Relaxed structures from a DFT study of Ni on Ti's site in TiO2 (P42/mnm)

They can include metastable forms and reference structures, such as a clean host or a free molecule. Learned potentials proposed many of the starting structures, and made any amorphous part.

A periodic cell (NiO52Ti25, charge +2), relaxed in r2SCAN with forces of up to 0.31 eV/Å left:
78
Lattice="9.1927 0 -2.9531 0 4.5963 -8.8593 4.5963 9.1927 0" pbc="T T T"
O 8.311 5.51 -10.371
Ti 6.911 6.918 -10.339
O 10.103 8.218 -10.348
O 8.333 10.051 -10.328
Ti 11.476 11.477 -10.268
O 10.073 12.885 -10.325
Ti 9.211 4.616 -8.897
Ti 4.602 4.668 -8.877
O 6.005 5.989 -8.853
O 10.621 6.011 -8.855
O 3.11 7.711 -8.868
O 7.808 7.768 -8.854
Ti 4.53 9.203 -8.893
O 5.968 10.625 -8.902
O 7.831 12.365 -8.853
Ti 9.24 9.103 -8.798
O 10.585 10.577 -8.836
O 12.367 12.406 -8.846
Ti 6.875 11.538 -7.458
O 5.492 3.726 -7.368
O 3.674 5.514 -7.392
O 8.28 5.495 -7.374
Ti 6.884 6.876 -7.364
O 5.477 8.284 -7.397
O 3.681 10.063 -7.373
O 8.276 10.069 -7.406
O 12.873 10.124 -7.398
Ti 11.418 11.563 -7.373
O 5.396 12.874 -7.421
Ti 11.459 6.83 -7.254
O 10.1 8.278 -7.349
Ti 2.448 7.013 -7.191
O 3.169 3.226 -5.955
Ti 4.7 9.219 -5.951
O 7.807 3.168 -5.887
Ti 4.567 4.6 -5.887
Ti 9.105 4.589 -5.913
O 5.975 6.017 -5.884
O 10.58 5.984 -5.864
O 7.768 7.806 -5.891
Ti 9.145 9.268 -5.887
O 5.994 10.604 -5.937
O 10.58 10.599 -5.896
O 3.236 7.822 -5.824
Ti 2.259 2.334 -4.488
Ti 6.883 2.258 -4.392
O 10.085 3.64 -4.421
O 0.895 3.723 -4.45
O 5.492 3.717 -4.425
O 3.69 5.494 -4.41
O 8.287 5.485 -4.41
Ti 6.892 6.946 -4.434
Ti 11.469 6.93 -4.368
O 5.485 8.335 -4.383
O 10.072 8.291 -4.432
O 12.836 10.033 -4.359
O 8.285 10.109 -4.427
O 1.378 1.445 -3.017
O 3.204 3.204 -2.991
Ti 9.262 4.537 -2.983
Ti 4.68 4.652 -2.954
Ti 9.213 9.169 -2.952
Ti 4.478 9.316 -3.044
O 5.988 1.406 -2.936
O 7.779 3.207 -2.949
O 10.598 5.987 -2.933
O 5.961 6.065 -2.894
O 3.241 7.781 -2.903
O 7.781 7.81 -2.928
O 12.358 7.803 -2.922
Ni 13.626 9.125 -2.912
Ti 2.37 2.355 -1.62
O 3.728 0.93 -1.491
O 5.48 3.697 -1.465
O 3.662 5.467 -1.465
Ti 7.081 6.761 -1.467
O 5.694 8.678 -1.26
O 1.442 0.656 -0.502

A periodic cell (NiO52Ti25, charge +1, atomic moments summing to 1 μB), relaxed in r2SCAN with forces of up to 0.28 eV/Å left:
78
Lattice="9.1927 0 -2.9531 0 4.5963 -8.8593 4.5963 9.1927 0" pbc="T T T"
O 10.098 8.208 -10.352
O 8.282 5.505 -10.331
Ti 6.931 6.902 -10.341
O 8.324 10.047 -10.329
Ti 11.489 11.482 -10.282
O 10.078 12.883 -10.323
Ti 9.233 4.597 -8.915
Ti 4.597 4.669 -8.88
O 3.11 7.707 -8.868
O 7.801 7.775 -8.854
Ti 4.551 9.203 -8.894
O 5.965 10.628 -8.896
O 7.835 12.366 -8.852
O 12.37 12.398 -8.854
O 5.991 5.999 -8.847
O 10.617 6.013 -8.849
Ti 9.241 9.104 -8.796
O 10.579 10.572 -8.846
O 5.492 3.736 -7.383
O 3.666 5.507 -7.388
O 8.286 5.504 -7.374
Ti 6.889 6.867 -7.369
O 5.477 8.283 -7.397
O 3.684 10.064 -7.375
O 8.279 10.052 -7.411
O 12.87 10.127 -7.402
Ti 6.865 11.557 -7.436
Ti 11.409 11.56 -7.384
O 0.897 3.653 -7.309
Ti 11.458 6.829 -7.25
O 10.106 8.276 -7.35
Ti 2.443 7.006 -7.189
O 3.22 3.194 -5.931
O 7.773 3.212 -5.916
Ti 4.572 4.589 -5.884
Ti 9.093 4.595 -5.923
O 5.98 6.014 -5.888
O 10.579 5.98 -5.869
O 7.769 7.801 -5.89
Ti 4.702 9.223 -5.946
Ti 9.14 9.272 -5.889
O 6.019 10.573 -5.92
O 10.538 10.626 -5.922
O 3.233 7.822 -5.83
Ti 2.261 2.338 -4.469
O 12.795 10.106 -4.49
Ti 6.899 2.25 -4.415
O 10.077 3.628 -4.425
O 0.9 3.714 -4.431
O 5.492 3.735 -4.42
O 3.687 5.494 -4.412
O 8.286 5.481 -4.405
Ti 11.473 6.925 -4.354
Ti 6.877 6.96 -4.432
O 5.483 8.321 -4.4
O 10.082 8.29 -4.439
O 8.29 10.096 -4.419
O 1.389 1.426 -3.028
O 3.206 3.197 -2.982
Ti 9.256 4.537 -2.991
Ti 4.678 4.647 -2.954
Ti 9.226 9.172 -2.955
Ti 4.464 9.326 -3.028
O 5.994 1.402 -2.947
O 7.777 3.2 -2.95
O 10.585 5.969 -2.934
O 5.955 6.071 -2.886
O 3.248 7.77 -2.903
O 7.783 7.805 -2.926
O 12.344 7.775 -2.924
Ni 13.597 9.152 -2.904
Ti 2.359 2.338 -1.606
O 3.747 0.931 -1.503
O 5.478 3.697 -1.465
O 3.658 5.461 -1.461
Ti 7.083 6.767 -1.457
O 5.68 8.726 -1.239
O 1.445 0.714 -0.511

A periodic cell (NiO52Ti25, charge +1, atomic moments summing to 2.9 μB), relaxed in r2SCAN with forces of up to 0.22 eV/Å left:
78
Lattice="9.1927 0 -2.9531 0 4.5963 -8.8593 4.5963 9.1927 0" pbc="T T T"
Ni 8.953 4.595 -11.716
O 8.3 5.56 -10.303
Ti 6.896 6.948 -10.327
O 10.095 8.218 -10.345
O 8.314 10.065 -10.325
Ti 11.486 11.473 -10.283
O 10.096 12.882 -10.329
Ti 9.252 4.59 -8.868
Ti 4.594 4.668 -8.878
O 5.997 5.998 -8.851
O 10.62 6.015 -8.853
O 3.101 7.692 -8.867
Ti 4.561 9.217 -8.883
O 5.959 10.629 -8.891
O 7.832 12.373 -8.851
O 12.375 12.408 -8.864
O 7.788 7.798 -8.846
Ti 9.216 9.128 -8.805
O 10.588 10.574 -8.847
O 5.496 3.731 -7.385
O 3.668 5.507 -7.391
O 8.288 5.503 -7.362
Ti 6.884 6.865 -7.36
O 5.47 8.281 -7.394
O 10.101 8.28 -7.355
O 3.679 10.055 -7.371
O 8.283 10.066 -7.404
O 12.879 10.126 -7.398
Ti 6.851 11.572 -7.427
Ti 11.429 11.553 -7.382
O 0.886 3.669 -7.315
Ti 11.446 6.841 -7.256
Ti 2.449 7.019 -7.186
O 3.217 3.2 -5.936
O 7.778 3.206 -5.914
Ti 4.58 4.578 -5.889
Ti 9.096 4.592 -5.9
O 5.981 6.011 -5.891
O 10.574 5.977 -5.873
O 7.773 7.803 -5.891
Ti 4.706 9.234 -5.929
Ti 9.145 9.268 -5.9
O 6.02 10.58 -5.921
O 10.544 10.627 -5.923
O 3.236 7.821 -5.819
O 12.793 10.101 -4.477
Ti 2.291 2.325 -4.449
Ti 6.894 2.251 -4.409
O 10.071 3.62 -4.412
O 0.91 3.721 -4.43
O 5.486 3.735 -4.413
O 3.68 5.489 -4.414
O 8.282 5.474 -4.408
Ti 11.468 6.906 -4.364
Ti 6.877 6.962 -4.428
O 5.491 8.317 -4.401
O 10.104 8.297 -4.444
O 8.298 10.097 -4.42
O 1.379 1.437 -3.046
O 3.202 3.182 -2.965
Ti 9.241 4.544 -2.975
Ti 4.651 4.66 -2.961
O 7.819 7.782 -2.951
Ti 9.242 9.169 -2.957
Ti 4.471 9.298 -3.006
O 6.003 1.402 -2.941
O 7.771 3.207 -2.947
O 10.574 5.974 -2.935
O 5.945 6.079 -2.886
O 12.384 7.733 -2.946
O 3.246 7.766 -2.912
Ti 2.338 2.309 -1.587
O 3.756 0.921 -1.51
O 5.474 3.704 -1.463
O 3.648 5.453 -1.462
Ti 7.055 6.813 -1.461
O 5.713 8.648 -1.38
O 1.448 0.634 -0.586

A periodic cell (NiO52Ti25, charge +1, atomic moments summing to 1 μB), relaxed in r2SCAN with forces of up to 0.24 eV/Å left:
78
Lattice="9.1927 0 -2.9531 0 4.5963 -8.8593 4.5963 9.1927 0" pbc="T T T"
O 10.043 7.595 -10.913
O 8.242 5.476 -10.359
Ti 6.911 6.95 -10.372
O 8.373 9.996 -10.347
Ti 11.527 11.462 -10.337
O 10.095 12.883 -10.342
Ti 9.167 4.667 -8.931
O 5.997 6.001 -8.861
O 3.29 7.779 -8.857
O 7.819 7.797 -8.869
O 10.593 10.528 -8.864
O 6.023 10.605 -8.861
O 7.848 12.341 -8.86
O 12.399 12.367 -8.863
Ti 4.711 4.566 -8.849
O 10.635 5.999 -8.847
Ti 4.645 9.162 -8.822
O 1.188 6.367 -8.735
Ti 9.043 9.33 -8.672
O 0.904 3.78 -7.451
O 5.522 3.675 -7.371
O 3.71 5.436 -7.403
O 8.294 5.498 -7.429
Ti 6.906 6.884 -7.387
O 5.524 8.3 -7.355
O 10.055 8.309 -7.389
O 3.726 10.087 -7.371
Ti 11.519 11.45 -7.391
Ti 6.828 11.622 -7.411
Ti 2.545 6.857 -7.274
Ti 11.427 6.881 -7.31
O 8.245 10.117 -7.306
O 12.921 10.101 -7.345
Ti 9.195 4.535 -5.979
O 3.181 3.215 -5.905
O 7.789 3.175 -5.909
Ti 4.631 4.547 -5.851
O 5.998 5.994 -5.912
O 10.567 6.012 -5.918
O 7.806 7.774 -5.896
O 3.184 7.864 -5.879
Ti 4.61 9.24 -5.852
O 5.976 10.631 -5.916
O 10.591 10.559 -5.908
Ti 9.253 9.14 -5.797
Ti 2.272 2.281 -4.464
O 0.897 3.692 -4.464
O 10.122 3.735 -4.525
O 8.283 5.475 -4.456
Ti 6.864 6.947 -4.453
Ti 6.881 2.256 -4.424
O 5.486 3.691 -4.428
O 3.719 5.52 -4.432
Ti 11.551 6.89 -4.378
O 5.511 8.303 -4.407
O 10.085 8.274 -4.379
O 8.281 10.08 -4.422
O 12.877 10.078 -4.383
Ti 9.153 4.646 -3.071
O 3.225 3.215 -2.969
O 7.719 3.219 -3.002
Ni 9.141 0.027 -2.932
O 1.423 1.421 -2.924
O 5.958 1.408 -2.938
Ti 4.627 4.677 -2.937
O 10.606 5.914 -2.929
O 6.007 6.009 -2.931
O 12.372 7.742 -2.944
O 3.209 7.795 -2.928
O 7.798 7.781 -2.941
Ti 9.149 9.228 -2.894
Ti 4.621 9.202 -2.835
Ti 2.387 2.414 -1.546
O 5.517 3.718 -1.476
O 3.704 5.487 -1.471
Ti 6.914 6.92 -1.462
O 3.648 0.88 -1.425
O 5.539 8.365 -1.394

A periodic cell (NiO52Ti25, charge +1, atomic moments summing to 1 μB), relaxed in r2SCAN with forces of up to 0.14 eV/Å left:
78
Lattice="9.1927 0 -2.9531 0 4.5963 -8.8593 4.5963 9.1927 0" pbc="T T T"
Ni 9.14 4.63 -11.735
Ti 6.935 6.938 -10.367
O 8.313 10.043 -10.36
O 10.114 8.29 -10.331
Ti 11.534 11.503 -10.323
O 10.112 12.913 -10.304
O 8.237 5.533 -10.24
Ti 9.174 4.62 -8.902
O 1.36 5.893 -8.86
O 10.574 5.982 -8.855
O 3.172 7.74 -8.862
Ti 4.638 9.263 -8.889
O 10.606 10.602 -8.865
Ti 4.633 4.676 -8.843
O 5.981 6.035 -8.843
O 7.792 7.826 -8.837
Ti 9.242 9.137 -8.826
O 6.052 10.586 -8.84
O 12.4 12.378 -8.829
O 7.775 12.464 -8.835
O 0.858 3.714 -7.399
O 5.507 3.701 -7.358
O 8.277 5.502 -7.359
Ti 11.413 6.833 -7.352
Ti 2.335 6.875 -7.37
Ti 6.897 6.889 -7.411
O 5.488 8.287 -7.398
O 10.079 8.297 -7.373
O 3.698 10.101 -7.411
O 8.323 10.139 -7.385
O 12.88 10.067 -7.396
Ti 11.445 11.536 -7.391
O 3.719 5.499 -7.344
Ti 6.85 11.539 -7.332
O 12.313 7.819 -5.955
Ti 4.569 9.115 -5.963
O 3.192 3.198 -5.87
O 7.824 3.167 -5.891
Ti 9.175 4.592 -5.92
O 6.017 6.021 -5.875
O 10.573 6.001 -5.878
O 3.181 7.782 -5.913
O 7.814 7.832 -5.913
Ti 9.19 9.318 -5.898
O 5.974 10.616 -5.915
O 10.622 10.599 -5.873
Ti 4.65 4.626 -5.84
Ti 7.007 6.988 -4.494
O 5.517 8.325 -4.508
Ti 2.248 2.287 -4.44
Ti 6.996 2.267 -4.4
O 0.89 3.692 -4.4
O 10.101 3.689 -4.435
O 5.546 3.76 -4.363
O 3.674 5.485 -4.42
O 8.254 5.49 -4.386
Ti 11.532 7.014 -4.424
O 10.108 8.321 -4.427
O 12.98 9.986 -4.395
O 8.295 10.107 -4.411
Ti 4.548 9.215 -3.069
O 6.028 1.419 -2.951
O 7.852 3.168 -2.952
Ti 9.314 4.617 -2.979
O 1.403 1.311 -2.929
O 3.16 3.167 -2.933
Ti 4.443 4.494 -2.93
O 10.609 6.04 -2.946
O 7.873 7.79 -2.945
O 12.449 7.842 -2.948
Ti 9.242 9.189 -2.937
O 5.787 6.329 -2.842
O 5.433 7.539 -2.058
O 3.716 0.902 -1.469
O 5.512 3.746 -1.5
O 3.659 5.482 -1.456
Ti 2.239 2.207 -1.41
Ti 7.152 6.863 -1.379

A periodic cell (NiO128Ti63, charge +2), relaxed in r2SCAN with forces of up to 0.13 eV/Å left:
192
Lattice="-9.1927 -9.1927 0 9.1927 -9.1927 0 0 -9.1927 11.8124" pbc="T T T"
Ti -4.53 -13.845 0.044
Ti 0.017 -13.819 -0.001
O -3.18 -12.406 0.001
O -5.941 -10.609 0.018
O 7.78 -10.579 0.009
Ni 9.054 -9.264 0.04
Ti 4.582 -9.208 0.002
O 5.989 -7.803 0.01
O -1.386 -5.989 0
O -3.19 -3.198 0.001
O -0.866 -17.484 1.437
O -8.377 -10.109 1.442
Ti -2.278 -16.106 1.469
O 0.916 -14.758 1.455
O -3.68 -14.694 1.493
O -5.498 -12.901 1.463
O -0.878 -12.913 1.477
O 3.699 -12.918 1.471
Ti -6.905 -11.474 1.451
Ti -2.281 -11.494 1.472
Ti 2.302 -11.507 1.472
Ti 6.923 -11.465 1.496
O -3.674 -10.085 1.478
O 0.908 -10.1 1.469
O 5.492 -10.104 1.477
O -5.5 -8.282 1.462
O -0.895 -8.299 1.463
O 3.697 -8.3 1.475
Ti -2.282 -6.893 1.479
Ti 2.303 -6.894 1.465
O -3.705 -5.509 1.468
O 0.919 -5.48 1.466
O -0.894 -3.688 1.476
Ti 2.461 -15.964 1.652
Ti 0.033 -18.363 2.932
O -3.18 -17.003 2.949
O 1.442 -16.979 2.935
O -1.374 -15.216 2.941
Ti 4.696 -13.736 2.947
O -7.79 -12.38 2.946
O -3.189 -12.39 2.944
O -6.012 -10.569 2.928
O -1.383 -10.601 2.95
Ti -4.581 -9.202 2.949
Ti -0.008 -9.186 2.911
Ti 4.604 -9.2 2.949
O 1.4 -7.791 2.937
O -1.391 -5.993 2.946
O 3.209 -5.991 2.941
Ti 0.013 -4.587 2.947
O 3.242 -15.158 3.025
Ti -4.612 -13.755 2.966
Ti 0.012 -13.807 2.954
O 1.412 -12.414 2.953
O 6.014 -12.383 2.956
O 3.202 -10.604 2.95
O 7.792 -10.572 2.962
O -3.197 -7.788 2.951
O 0.911 -19.271 4.417
O -0.883 -17.482 4.423
O 3.7 -17.492 4.436
Ti -2.295 -16.091 4.424
O -3.683 -14.681 4.42
O 0.914 -14.703 4.439
O 5.507 -14.672 4.437
O -5.482 -12.873 4.428
O -0.889 -12.906 4.418
O 3.71 -12.877 4.424
O 8.298 -12.883 4.423
Ti -6.895 -11.477 4.419
Ti -2.292 -11.51 4.416
Ti 2.313 -11.499 4.425
O -3.691 -10.102 4.42
O 0.911 -10.099 4.408
O 5.5 -10.102 4.431
O -0.891 -8.299 4.421
O 3.703 -8.295 4.422
Ti -2.293 -6.893 4.429
Ti 2.316 -6.884 4.382
O 0.906 -5.496 4.421
Ti 2.269 -16.142 4.528
Ti 6.923 -11.469 4.457
Ti 0.035 -9.233 5.833
O -1.384 -19.789 5.915
Ti -4.59 -18.38 5.899
Ti -0.014 -18.401 5.898
O -3.186 -16.987 5.902
O 1.397 -16.993 5.941
O -5.981 -15.183 5.874
O -1.381 -15.188 5.905
O 3.204 -15.19 5.914
Ti -9.182 -13.791 5.897
Ti -4.574 -13.796 5.905
Ti 0.017 -13.796 5.91
Ti 4.564 -13.752 5.888
O -7.792 -12.385 5.893
O -3.173 -12.386 5.915
O 1.398 -12.375 5.917
O 5.997 -12.39 5.909
O -5.985 -10.595 5.905
O -1.377 -10.593 5.893
O 3.189 -10.583 5.916
Ti -4.588 -9.2 5.905
O -3.194 -7.792 5.903
O 1.405 -7.805 5.872
O -1.398 -5.992 5.904
Ti -6.899 -16.115 7.292
O -0.914 -8.276 7.342
O -0.899 -22.1 7.392
Ti -2.301 -20.705 7.4
Ti 2.305 -20.691 7.374
O -3.685 -19.294 7.377
O 0.906 -19.292 7.378
O -5.48 -17.482 7.375
O -0.891 -17.492 7.378
O 3.704 -17.489 7.382
Ti -2.273 -16.086 7.377
Ti 2.32 -16.072 7.435
Ti 6.859 -16.048 7.374
O -8.278 -14.69 7.362
O -3.678 -14.683 7.38
O 0.928 -14.664 7.4
O 5.5 -14.681 7.375
O -5.479 -12.892 7.378
O -0.887 -12.881 7.383
O 3.687 -12.886 7.402
Ti -2.26 -11.467 7.366
Ti 2.275 -11.453 7.393
O -3.669 -10.091 7.385
O 0.885 -10.057 7.409
Ti 0.006 -23.006 8.849
Ti -4.553 -18.384 8.849
Ti 0.008 -18.396 8.844
O -7.799 -16.959 8.794
O -5.972 -15.18 8.808
Ti 4.636 -13.811 8.838
Ti -4.53 -13.738 8.842
Ti -0.099 -9.055 8.763
O -3.19 -21.595 8.865
O 1.411 -21.609 8.857
O -1.388 -19.795 8.858
O 3.205 -19.799 8.856
Ti 4.594 -18.393 8.858
O -3.171 -16.986 8.852
O 1.403 -16.983 8.863
O 6.005 -16.997 8.852
O -1.381 -15.179 8.858
O 3.22 -15.189 8.871
O 7.821 -15.231 8.865
Ti 0.011 -13.76 8.869
O -3.178 -12.372 8.853
O 1.369 -12.302 8.92
O -1.33 -10.588 8.889
O 3.196 -10.564 8.877
Ti -6.801 -16.015 10.183
O 0.906 -23.95 10.348
O -0.881 -22.106 10.329
O 3.7 -22.106 10.333
Ti -2.274 -20.695 10.345
Ti 2.295 -20.702 10.327
O -3.677 -19.292 10.333
O 0.91 -19.294 10.328
O 5.499 -19.292 10.331
O -5.445 -17.46 10.313
O -0.888 -17.492 10.331
O 3.697 -17.493 10.334
Ti -2.269 -16.081 10.328
O -3.698 -14.697 10.333
O 0.921 -14.669 10.335
O 5.509 -14.703 10.331
O -0.909 -12.892 10.342
O 3.733 -12.909 10.341
Ti 2.478 -11.588 10.35
Ti -2.296 -11.472 10.338
O 8.262 -17.557 10.396
Ti 2.3 -16.089 10.351
Ti 6.895 -16.122 10.352
O 1.127 -9.695 10.547
O -7.732 -17.727 11.305
O -1.404 -24.388 11.805
O 1.405 -21.606 11.808
O -1.38 -19.796 11.809
O 3.203 -19.803 11.809
Ti -4.564 -18.358 11.804
Ti 0.015 -18.399 11.789
O -3.177 -16.987 11.808
O 1.402 -16.985 11.809
O -6.069 -15.278 11.799
O 3.218 -15.197 11.808
Ti -4.58 -13.781 11.797
Ti 0.004 -13.778 11.809
O 1.388 -12.337 11.772

A periodic cell (NiO128Ti63, charge +1, atomic moments summing to 1 μB), relaxed in r2SCAN with forces of up to 0.15 eV/Å left:
192
Lattice="-9.1927 -9.1927 0 9.1927 -9.1927 0 0 -9.1927 11.8124" pbc="T T T"
Ti 0.017 -13.818 -0.001
O -3.174 -12.399 0.002
O -5.935 -10.6 0.019
O 7.763 -10.599 0.003
Ti 4.592 -9.2 0
Ni 9.023 -9.232 0.05
O -3.173 -7.794 -0.001
O 5.989 -7.798 0.002
O -1.382 -5.985 0.001
O -3.202 -3.212 -0.001
Ti -4.531 -13.836 0.051
O -0.893 -17.482 1.474
Ti -2.262 -16.117 1.467
O 0.917 -14.759 1.456
O -3.677 -14.694 1.494
O -5.479 -12.909 1.469
O -0.876 -12.91 1.477
O 3.693 -12.922 1.47
Ti -2.278 -11.491 1.478
Ti 2.304 -11.505 1.472
Ti 6.927 -11.463 1.481
Ti -6.915 -11.445 1.471
O -3.665 -10.081 1.476
O 0.911 -10.097 1.467
O 5.495 -10.099 1.476
O -5.5 -8.287 1.468
O -0.891 -8.296 1.463
O 3.7 -8.298 1.473
Ti -2.279 -6.89 1.479
Ti 2.307 -6.892 1.466
O -3.709 -5.514 1.467
O 0.921 -5.48 1.465
O -0.885 -3.684 1.48
O -8.278 -10.135 1.554
Ti 2.456 -15.973 1.651
Ti 0.049 -18.386 2.911
O 1.441 -16.97 2.941
O -1.377 -15.205 2.948
Ti 4.695 -13.733 2.949
O 3.203 -10.601 2.948
Ti -0.005 -9.183 2.92
Ti 4.61 -9.195 2.95
O -3.195 -7.785 2.95
O 1.404 -7.792 2.936
O -1.39 -5.987 2.944
O 3.212 -5.993 2.943
O -3.188 -16.994 2.957
O 3.239 -15.164 3.018
Ti -4.604 -13.757 2.957
Ti 0.011 -13.806 2.954
O -7.761 -12.409 2.969
O -3.183 -12.387 2.95
O 1.411 -12.41 2.953
O 6.012 -12.384 2.954
O -5.966 -10.597 2.959
O -1.377 -10.598 2.952
O 7.796 -10.579 2.96
Ti -4.574 -9.211 2.951
Ti 0.026 -4.582 2.95
O 0.923 -19.278 4.438
O -0.878 -17.483 4.441
O 3.7 -17.495 4.436
Ti -2.282 -16.098 4.425
O -3.673 -14.683 4.426
O 0.917 -14.699 4.438
O 5.501 -14.668 4.436
O -5.471 -12.882 4.439
O -0.885 -12.902 4.421
O 3.705 -12.874 4.417
O 8.305 -12.879 4.423
Ti -6.881 -11.487 4.433
Ti -2.285 -11.505 4.424
Ti 2.31 -11.494 4.426
Ti 6.924 -11.471 4.449
O -3.678 -10.093 4.429
O 0.91 -10.093 4.41
O 5.504 -10.1 4.429
O -0.892 -8.293 4.418
O 3.703 -8.297 4.423
Ti -2.296 -6.885 4.424
Ti 2.318 -6.886 4.389
O 0.905 -5.503 4.425
Ti 2.272 -16.14 4.529
O -1.387 -19.789 5.915
Ti -4.586 -18.379 5.9
Ti -0.012 -18.402 5.888
O -3.182 -16.988 5.906
O 1.397 -16.989 5.943
O 5.992 -16.976 5.895
O -5.978 -15.186 5.873
O -1.375 -15.185 5.91
O 3.203 -15.185 5.914
O 7.791 -15.172 5.897
Ti -9.178 -13.789 5.897
Ti -4.564 -13.801 5.898
Ti 0.022 -13.792 5.912
Ti 4.556 -13.736 5.896
O -7.782 -12.392 5.904
O -3.169 -12.385 5.918
O 1.401 -12.373 5.915
O 5.999 -12.385 5.907
O -5.971 -10.601 5.918
O -1.376 -10.589 5.896
O 3.193 -10.582 5.914
Ti -4.586 -9.196 5.908
Ti 0.031 -9.223 5.85
O 1.407 -7.801 5.873
Ti -6.895 -16.111 7.301
O -0.921 -8.264 7.343
O -0.889 -22.085 7.384
Ti -2.295 -20.7 7.399
Ti 2.309 -20.693 7.385
O -3.682 -19.293 7.377
O 0.914 -19.293 7.385
O -5.473 -17.481 7.373
O -0.886 -17.49 7.384
O 3.693 -17.491 7.379
Ti -2.268 -16.086 7.378
Ti 2.32 -16.068 7.431
Ti 6.849 -16.036 7.364
O -8.281 -14.69 7.364
O -3.675 -14.687 7.385
O 0.931 -14.659 7.404
O 5.487 -14.664 7.365
O -5.476 -12.899 7.381
O -0.885 -12.879 7.383
O 3.682 -12.876 7.403
Ti -2.26 -11.465 7.377
Ti 2.264 -11.434 7.399
O -3.662 -10.082 7.389
O 0.89 -10.06 7.383
Ti 0.001 -23.004 8.848
Ti 0.014 -18.395 8.84
O -7.791 -16.969 8.779
O 5.963 -16.96 8.828
O -5.975 -15.187 8.81
O 7.787 -15.177 8.835
Ti 4.635 -13.803 8.843
Ti -4.532 -13.742 8.842
O -3.181 -12.374 8.848
Ti -0.114 -9.043 8.783
O -3.187 -21.59 8.865
O 1.411 -21.608 8.861
O -1.385 -19.792 8.86
O 3.212 -19.797 8.861
Ti -4.547 -18.377 8.851
Ti 4.598 -18.379 8.857
O -3.162 -16.987 8.852
O 1.406 -16.977 8.867
O -1.377 -15.175 8.862
O 3.218 -15.187 8.874
Ti 0.014 -13.752 8.871
O 1.365 -12.292 8.927
O -1.322 -10.594 8.889
O 3.194 -10.553 8.882
Ti -6.815 -16.032 10.19
O 0.899 -23.954 10.342
O -0.876 -22.099 10.334
O 3.697 -22.111 10.334
Ti -2.272 -20.692 10.345
Ti 2.3 -20.702 10.329
O -3.675 -19.294 10.334
O 0.917 -19.292 10.33
O 5.507 -19.281 10.325
O -5.425 -17.451 10.309
O -0.885 -17.488 10.332
O 3.693 -17.492 10.338
O 8.221 -17.474 10.263
Ti -2.265 -16.078 10.331
Ti 6.899 -16.113 10.334
O -3.7 -14.703 10.335
O 0.927 -14.662 10.337
O 5.496 -14.681 10.326
O -0.91 -12.894 10.344
O 3.721 -12.892 10.343
Ti 2.303 -16.084 10.357
Ti 2.47 -11.568 10.362
Ti -2.294 -11.473 10.354
O 1.107 -9.65 10.566
O -7.732 -17.67 11.297
O -1.402 -24.383 11.805
O 1.407 -21.605 11.809
O -1.377 -19.794 11.811
O 3.209 -19.802 11.809
Ti -4.561 -18.355 11.801
Ti 0.016 -18.396 11.789
O 1.402 -16.983 11.811
O -6.074 -15.284 11.799
O 3.22 -15.192 11.81
Ti -4.586 -13.788 11.798
Ti 0.013 -13.768 11.811
O 1.388 -12.329 11.778

A periodic cell (NiO52Ti25, charge +2), relaxed in HSE06 with forces of up to 0.11 eV/Å left:
78
Lattice="9.1927 0 -2.9531 0 4.5963 -8.8593 4.5963 9.1927 0" pbc="T T T"
O 8.297 5.499 -10.351
Ti 6.92 6.93 -10.342
O 10.102 8.226 -10.346
O 8.343 10.041 -10.33
Ti 11.481 11.474 -10.261
O 10.066 12.897 -10.323
Ti 9.22 4.623 -8.906
Ti 4.612 4.688 -8.879
O 6.001 6.002 -8.85
O 10.628 6.014 -8.853
O 3.1 7.699 -8.869
O 7.803 7.764 -8.853
Ti 4.537 9.217 -8.905
O 5.987 10.627 -8.896
Ti 9.249 9.08 -8.781
O 10.594 10.584 -8.839
O 7.825 12.359 -8.849
O 12.355 12.391 -8.847
Ti 6.882 11.543 -7.474
O 5.486 3.729 -7.366
O 3.685 5.505 -7.387
O 8.282 5.49 -7.375
Ti 6.883 6.869 -7.362
O 5.477 8.29 -7.39
O 10.093 8.283 -7.351
O 3.693 10.058 -7.381
O 8.291 10.061 -7.402
O 12.878 10.112 -7.386
Ti 11.4 11.576 -7.373
O 5.383 12.884 -7.424
Ti 11.455 6.813 -7.237
Ti 2.461 7.023 -7.179
O 3.162 3.221 -5.954
Ti 4.715 9.218 -5.969
O 7.793 3.167 -5.889
Ti 4.561 4.591 -5.881
Ti 9.07 4.583 -5.916
O 5.989 6.023 -5.886
O 10.589 5.987 -5.87
O 7.762 7.794 -5.888
Ti 9.138 9.29 -5.879
O 5.994 10.607 -5.939
O 10.58 10.609 -5.894
O 3.232 7.818 -5.832
Ti 2.23 2.339 -4.497
O 0.882 3.725 -4.455
Ti 6.884 2.242 -4.379
O 10.08 3.645 -4.423
O 5.483 3.726 -4.424
O 3.705 5.491 -4.407
O 8.301 5.469 -4.415
Ti 11.457 6.942 -4.362
Ti 6.893 6.96 -4.441
O 5.481 8.336 -4.393
O 10.068 8.303 -4.427
O 12.825 10.018 -4.365
O 8.287 10.099 -4.429
Ti 4.466 9.318 -3.064
O 1.39 1.45 -3.017
O 3.196 3.201 -2.996
Ti 9.287 4.529 -3
Ti 4.706 4.668 -2.958
O 5.986 1.418 -2.933
O 7.781 3.188 -2.948
O 10.603 5.985 -2.94
O 5.981 6.061 -2.896
O 3.232 7.773 -2.906
O 7.778 7.796 -2.928
O 12.342 7.79 -2.925
Ni 13.615 9.129 -2.908
Ti 9.212 9.164 -2.946
Ti 2.392 2.374 -1.644
O 3.724 0.915 -1.487
O 5.477 3.707 -1.464
O 3.682 5.466 -1.459
Ti 7.121 6.728 -1.466
O 5.682 8.722 -1.227
O 1.401 0.657 -0.506
